Simulation summary

Compound & Symmetry & System & observed & Method & Remark & Result \\
\hline
monoclinic AlB$_2$N$_6$Sc$_3$ & Cm & 5 GPa & - & PBEsol & - & computed band gap 1.7 eV \\
orthorhombic ClOTi & Pmmn & (001) biaxial strain, ε = +1.5% & - & r2SCAN+D3(BJ) & - & longest distance from Ti to its first shell of neighbours 2.046 Å; strain normal to the (001) plane -1.325 % \\
diamond (C) & - & (001) biaxial strain, ε = +1% & unstrained C (diamond, Fd-3m): smallest direct gap = 7.0 eV (approximate, optical spectrum threshold) & GW (G₀W₀@PBE) & - & computed smallest direct gap 7.146 eV \\
Li3InAs2Mo2O14 & P-1 & - & - & MACE-MPA-0 (machine-learned potential) & without LO-TO splitting & highest zone-center phonon 899 cm⁻¹ \\
MoPt2-type Pt$_2$V & - & - & formation enthalpy = -111.6 kJ/mol (direct synthesis calorimetry at 1473 K) & PET-OMat-S (machine-learned potential) & - & formation energy -0.6 eV per atom \\
Ag2CuSn & Pmn21 & - & - & PBEsol & - & longest distance from Sn to its first shell of neighbours 2.969 Å \\
orthorhombic HfO$_8$Zr$_3$ & Amm2 & +1.8% [001]/[010] shear strain & - & PBEsol & - & mean distance to the nearest neighbour 2.070 Å; shortest distance from O to its first shell of neighbours 2.060 Å; longest distance from O to its first shell of neighbours 2.594 Å \\
rhombohedral Hg$_2$STe & R3m & - & - & PET-OMAD-S (machine-learned potential) & - & shear modulus (Hill average) 11.85 GPa; Young's modulus (Hill average) 32.74 GPa; elastic constant C11 65.92 GPa; elastic constant C12 34.80 GPa; elastic constant C13 33.75 GPa; elastic constant C33 81.13 GPa \\
cubic Al$_3$N$_4$Sc & Pm-3m & under uniaxial strain of +1% in the [110] direction & - & r2SCAN0 & - & computed smallest direct gap 4.460 eV \\
monoclinic O$_6$SSn$_3$ & P2$_1$/m & - & - & rev-vdW-DF2 & doubtful & hole mass (harmonic mean over directions) 1.726 m_e \\
WSeO6 & P4mm & - & - & r²SCAN & doubtful: it includes the strain energy of another functional's geometry & formation energy -1.1 eV per atom \\
monoclinic AlIn$_5$P$_6$ & Pm & (001) biaxial strain, ε = +2% & - & PBE & - & computed smallest direct gap 0.571 eV \\